Computed values

Calculations on tetragonal Ba2SrSnO (barium strontium tin oxide) [P4/mmm] with HSE06 yield an enthalpy of formation of -1.50 eV/atom.

With MS-PBEl, we obtain for rhombohedral MnMo4 intermetallic [R-3m] (remark: not the ground state) a volume per atom of 15.1 A^3/atom.

With PET-MAD-S 1.6 (machine-learned potential), we obtain for hexagonal HfV2N3 (hafnium vanadium nitride) [P-6m2] an enthalpy of formation of -1.39 eV/atom.

With SevenNet-0 (machine-learned potential), we obtain for Mn3Ir [Pm-3n] (remark: not the ground state) a frequency of the lowest Γ-point optical mode (negative values denote imaginary frequencies) of 61.67 1/cm.

Calculations on Ca2MgN2 [C2/m] (+1% biaxial strain in the (001) plane, other dimensions held) with MACE-MPA-0 (machine-learned potential) yield an E(ε) − E(0) of 1.607 meV per atom and a mean in-plane stress (negative in compression) of 1.445 GPa.

With PBEsol, we obtain for rhombohedral PdPbF6 (palladium lead fluoride) [R-3] (biaxially strained by -1% in the (0001) plane) a static dielectric constant ε0 of 9.8.

Calculations on cubic Hf3ZrO (hafnium zirconium oxide) [Pm-3m] with PBEsol yield a frequency of the lowest Γ-point optical mode (negative values denote imaginary frequencies) of 113.3 1/cm, a dimensionless electron–phonon coupling λel-ph of 0.382 and a conduction-electron mean free path at 300 K of 6.369 nm.

With r²SCAN, we obtain for Y4ZrTiZn6 [C2/m] a frequency of the lowest Γ-point optical mode (negative values denote imaginary frequencies) of 66.32 1/cm.

Calculations on tetragonal MgSc2Zr intermetallic [P4/mmm] with r²SCAN yield a theoretical energy band gap of 0.00 eV.

Calculations on tetragonal MgLaY intermetallic [I4mm] (+3.38% [110]/[001] shear strain) with PET-MAD-S 1.6 (machine-learned potential) yield an E(ε) − E(0) of 3.103 meV per atom and a stress in shear of 0.920 GPa.

With RPA@r2SCAN, we obtain for hexagonal KBC [P63/mmc] an enthalpy of formation of 0.15 eV/atom.

Calculations on monoclinic LiC2S2 [C2/m] with PBEsol yield an incompressibility of 19 GPa.

With DD-RSH-CAM, we obtain for monoclinic In2SSeTe [Cm] a theoretical energy band gap of 1.48 eV.

Calculations on tetragonal BiSeO [I4/mmm] with r²SCAN yield an enthalpy of formation of -0.85 eV/atom.

Calculations on cubic ErPdBi intermetallic [F-43m] with PBEsol (remark: doubtful) yield a D(E) averaged from about 0.4 eV below to about 0.4 eV above EF of 1.879 states/eV per atom and a DOS spin polarization near EF of -82.45 %.

With r²SCAN, we obtain for orthorhombic Nb2Se5 (niobium selenide) [Fdd2] (remark: doubtful: this method may have relaxed the cell to another structure than the given one) a frequency of the lowest Γ-point optical mode (negative values denote imaginary frequencies) of -51.85 1/cm and an average high-frequency dielectric constant of 7.288.

Calculations on Sc5Ni3 [P4/mmm] with PBEsol yield a density ρ of 4.707 g/cm3, an average distance from each atom to its closest neighbor of 2.683 Å, a cell parameter a of 3.136 Å, a c of 14.38 Å and a mean first-shell distance ⟨R⟩ for the Sc site of 3.065 Å.

Calculations on rhombohedral Ga3BP4 [R3m] (ε_[0001] = +1%, uniaxial) with DD-r2SCANH yield a theoretical Eg (direct) of 1.608 eV.

Calculations on 9R-BaRuO3 [R-3m] (ε_[0001] = +1.6%, uniaxial) with SOGGA11 yield a D(E) averaged from about 0.4 eV below to about 0.4 eV above EF of 0.592 states/eV per atom, an E(ε) − E(0) of 1.858 meV per atom and a uniaxial stress (+ tensile, − compressive) of 3.100 GPa.

With DD-RSH-CAM, we obtain for monoclinic ordered AlP0.6As0.4 [Cm] a theoretical energy band gap of 2.35 eV.

With LDA, we obtain for Al2SeSCl2 [P-1] a volume per atom of 23.2 A^3/atom.

With HISS+SOC, we obtain for NbAs [I41md] (+2.4% biaxial strain in the (100) plane, other dimensions held) a theoretical energy band gap of 0.00 eV. Experiment gives unstrained NbAs (I41md) a band gap of 0 eV (metallic, no gap).

Calculations on CsBrCl2 [R-3m] with HISS yield a C13 of 3.27 GPa, a C33 of 31.12 GPa, a C44 of 3.98 GPa, a polycrystalline Poisson's ratio ν (Hill average) of 0.281, a longitudinal sound velocity vl (polycrystalline) of 2.228 km s⁻¹ and a vt (polycrystal) of 1.230 km s⁻¹.

Calculations on gamma′-Ni4N (biaxially strained by -0.8% in the (001) plane) with PBEsol (remark: without LO-TO splitting) yield a highest Γ-point phonon frequency of 593 1/cm.

Calculations on rhombohedral SrLaPSe [R3m] with PBEsol yield an incompressibility of 58 GPa.

Calculations on VAs2 [C2/m] with r²SCAN yield a volume per atom of 16.0 A^3/atom.

With vdW-DF-cx, we obtain for 2H-WTe2 (ε_[0001] = +1.6%, uniaxial) a frequency of the lowest Γ-point optical mode (negative values denote imaginary frequencies) of 26.09 1/cm.

Calculations on AgCuV2O4 [P-6m2] with PBEsol yield a D(E) averaged from about 0.2 eV below to about 0.2 eV above EF of 0.564 states/eV per atom, a DOS spin polarization near EF of -2.38 %, a VRH shear modulus G of 44.95 GPa, a Young's modulus (Voigt–Reuss–Hill average) of 113.6 GPa, a C11 of 223.8 GPa and a C12 of 71.09 GPa.

With SCAN+rVV10, we obtain for K2PtP2 [Cmcm] (remark: doubtful) an electron band mass of 0.77 m_e.

With HSE06+BSE, we obtain for ZnCdO4 [P21/c] an Eb^exc of the direct-exciton ground state of 0.815 eV, an EX (lowest bright state) of 3.201 eV and a RI at 589 nm (incl. excitons) of 1.992.

With HSE06, we obtain for monoclinic ordered Sn0.1Si0.3Ge0.6 [Cm] (at 8 GPa) a theoretical energy band gap of 0.76 eV.

With r²SCAN, we obtain for orthorhombic SrCdZn2Sn intermetallic [Imm2] a dimensionless electron–phonon coupling λel-ph of 0.580 and a conduction-electron mean free path at 300 K of 6.601 nm.